Simulation summary

orthorhombic BeCdSe2 (#31)
functional: r2SCAN+D3(BJ)-ATM
average high-frequency dielectric constant: 6.156
n_avg (long-wavelength limit, mean over directions): 2.481

Ru8Ga (I4/mmm)
functional: r2SCAN+rVV10
mean density of states in a window of roughly ±0.2 eV centred on E_F: 0.770 states/eV per atom

TaO (P4/nmm)
functional: rSCAN
mean density of states in a window of roughly ±0.2 eV centred on E_F: 0.627 states/eV per atom
average electron speed at the Fermi level: 4.030 10⁵ m/s

trigonal Ag2Mg6Pd (#164)
functional: r2SCAN
V/N: 18.7 Å³ per atom

tetragonal Ag4Nb (#87), -3% biaxial strain in the (001) plane
functional: HISS
mean density of states in a window of roughly ±0.2 eV centred on E_F: 0.525 states/eV per atom
E_strained − E_unstrained: 7.453 meV/atom
average in-plane normal stress (+ tensile, − compressive): -3.396 GPa

chalcopyrite As2MgSn (#122), on the lattice of CdSnAs2
functional: HSE06
calculated electronic band gap: 1.15 eV

rhombohedral AgCl6Na2Rh (#146)
functional: HSE06
formation energy from the elements: -1.25 eV atom⁻¹

orthorhombic Al3As5GaTl (#44)
functional: SevenNet-0 (machine-learned potential)
G_Hill: 22.68 GPa
E_VRH: 60.36 GPa
Voigt-Reuss-Hill Poisson ratio ν_VRH: 0.331
speed of sound (longitudinal, polycrystalline): 4.341 km/s
transverse elastic wave velocity in the polycrystal: 2.183 km/s
Debye temperature derived from elastic moduli: 247.8 K

Ba2CuO2F2 (I4/mmm), +1.8% shear strain between [110] and [001]
functional: PBEsol+DMFT
maximum PM-phase persistent d-shell moment: 0.780 μ_B
largest instantaneous d-electron local moment: 0.910 μ_B

orthorhombic AlInN4Sc2 (#65), -1% biaxial strain in the (100) plane
functional: PBEsol on HSE06 bands + SOC
isotropic average of the electron mobility at room temperature: 310.5 cm2/V·s
μ_e at room temperature (⊥ strained plane): 455.1 cm2/V·s
direction-averaged hole drift mobility at room temperature: 259.2 cm2/V·s
average μ_h in the strain plane at room temperature: 284.0 cm2/V·s
out-of-plane hole mobility at room temperature (normal to the strain plane): 209.7 cm2/V·s

LaAgOSe (P4/nmm)
functional: PBEsol
directionally averaged hole effective mass (harmonic mean): 0.429 m0
G_Hill: 38.39 GPa
E_VRH: 98.86 GPa
elastic stiffness c11: 152.6 GPa
elastic stiffness c12: 57.49 GPa

orthorhombic CsO2PS (#71)
functional: r2SCAN
remark: doubtful
directionally averaged hole effective mass (harmonic mean): 2.825 m0

MgCdCuInSe4 (Cm)
functional: r2SCAN+rVV10
V/N: 25.7 Å³ per atom

orthorhombic Al5Cu3 (#35)
functional: HSE06
calculated electronic band gap: 0.00 eV

cubic FeSi (#221), +2% biaxial strain in the (001) plane
functional: PET-MAD-S 1.6 (machine-learned potential)
remark: without LO-TO splitting
highest phonon wavenumber at q = 0 (without LO–TO splitting): 324 cm⁻¹
lab value: unstrained FeSi (cubic B20, P213): highest zone-centre phonon = 454 cm⁻¹ (single crystal, 4 K, far-infrared reflectivity)

hexagonal CaO6SiTe (#188)
functional: HLE16
average high-frequency dielectric constant: 3.045
n_avg (long-wavelength limit, mean over directions): 1.745
birefringence Δn (n_e − n_o): -0.185